DFT results

With HSE03, we obtain for BaCaHf2O6 [Fm-3m, #225] a computed smallest direct gap of 4.991 eV. With PBE+D3, we obtain for MgCuGe2O6 [R3] (at 6 GPa) a net moment of 0.10 μB per atom. With DFT-PBE, we obtain for Hg3S2Se [P3m1, #156] a density of 7.295 g/cm³, a mean distance to the nearest neighbour of 2.614 Å, a lattice constant a of 4.304 Å, a lattice constant c of 10.57 Å and a mean distance from the Hg site to its 4 nearest neighbours of 2.639 Å. With DFT-PBE, we obtain for Y2In2AlN5 [R-3m, #166] a mean electron mass of 0.38 electron masses. With DFT-PBE, we obtain for orthorhombic lanthanum indate [Pnma, #62] (biaxial ε_∥ = -1%, (001) plane) a volume of 14.3 Å³ per atom. Experiment gives unstrained LaInO3 (Pnma) a volume of 13.97 Å³/atom (295 K, diffraction). With DFT-PBE, we obtain for Sn2CGe [R3m, #160] (biaxial ε_∥ = +1.5%, (0001) plane) (remark: doubtful) a mean Fermi velocity of 4.252 10⁵ m/s. With DFT-PBEsol, we obtain for a sheet of SrSbSe2F a lattice constant a of 4.042 Å, a mean distance to the nearest neighbour of 2.574 Å and a height between the outermost atoms of 11.30 Å. With rev-vdW-DF2, we obtain for Bi2O2Se [R3m] a density of 8.726 g/cm³, a mean distance to the nearest neighbour of 2.522 Å, a lattice constant a of 3.794 Å, a lattice constant c of 24.23 Å and a mean distance from the Se site to its 3 nearest neighbours of 2.814 Å.